DFT results

We ran GGA-PBE on ScTaO4 [Cmmm] and found that its calculated density is 6.580 g/cm^3, its mean nearest-neighbour distance is 2.013 Å, its a is 6.720 Å, its lattice parameter b is 6.940 Å, its lattice parameter c is 3.137 Å and its Sc-site bond length averaged over the 6 nearest neighbours is 2.122 Å.

We ran MACE-MPA-0 (machine-learned potential) on BaCaSn2O6 [Fm-3m] (on the lattice of BaCaTi2O6) and found that its polycrystalline longitudinal elastic wave velocity vl is 7.812 km s⁻¹, its transverse sound velocity vt of the polycrystalline aggregate is 4.235 km s⁻¹ and its Debye temperature from elastic constants is 606.8 K.

Measurements on Fe0.5Ni0.5 (alloy, Fm-3m) find an ordered moment of 2.6 μB (for Fe, neutron diffraction and magnetometry). We ran GGA-PBE on tetrataenite (NiFe) (P4/mmm before relaxation) and found that its average DOS within approximately ±0.2 eV of the Fermi level is 0.614 states/eV per atom, its ⟨vF⟩ is 4.614 10⁵ m/s, its spin polarization ratio near the Fermi energy is -28.63 % and its highest spin moment of any atom is 2.559 μB.

When unstrained Bi2Se3 (R-3m) is measured, the highest zone-centre phonon is 172.5 cm⁻¹ (Raman). We ran DFT-LDA on rhombohedral Bi2Se3 [R-3m] (+3% biaxial strain in the (0001) plane, other dimensions held) (remark: without LO-TO splitting) and found that its highest phonon wavenumber at q = 0 (without LO–TO splitting) is 168 cm⁻¹.

We ran GGA-PBEsol on PbZn4SeTe4 [R3m] and found that its hole effective mass mh* harmonically averaged over directions is 0.317 mₑ.

We ran rev-vdW-DF2 on Pb2SSe [Amm2] and found that its formation enthalpy is -0.6 eV per atom.

We ran optB88-vdW on NiAu [R-3m] and found that its average DOS within approximately ±0.2 eV of the Fermi level is 1.254 states/eV per atom, its ⟨vF⟩ is 2.903 10⁵ m/s, its spin polarization ratio near the Fermi energy is -65.97 % and its highest spin moment of any atom is 0.415 μB.

When WMo3Te8 [P-6m2] (+2% uniaxial strain along [1-100]) is calculated with rVV10, the a is 3.648 Å, the lattice parameter c is 28.34 Å, the calculated density is 7.681 g/cm^3, the mean nearest-neighbour distance is 2.766 Å, the shortest Te–X distance (X in the first shell) is 2.765 Å and the longest Te–neighbour distance in the first coordination sphere is 2.784 Å.